Compound	Space group	Method	Minimum vertical gap Eg,dir of the model's initial r²SCAN bands [eV]	measured
ZrRb2S2F2	C2/m	r²SCAN	2.16	-
SnKP	P63mc	r²SCAN	1.31	-
cuprite-type Ag2O	-	r²SCAN	0.21	band gap = 1.2 eV
chalcopyrite AlCuS2	I-42d	r²SCAN	2.28	band gap = 3.55 eV (as the free exciton's energy, at 10 or 77 K, by photoluminescence, on a single crystal)
ZnK2GeSe4	I-4	r²SCAN	2.18	-
CaB2C2	I4/mcm	r²SCAN	1.03	-
SrCaZnBiAs	Cmc21	r²SCAN	0.33	-
Ca2AsBr	R-3m	r²SCAN	2.00	-
gamma-CuI	-	r²SCAN	1.73	band gap = 2.9 eV (298 K, direct)
Nb2TaN5	Cmcm	r²SCAN	1.43	-
2H-NbLiS2	-	r²SCAN	1.73	-
Cu2GaAlTe4	I-42m	r²SCAN	0.58	Cu2GaAlTe4 (alloy, I-42d): band gap = 1.45 eV (nanostructure)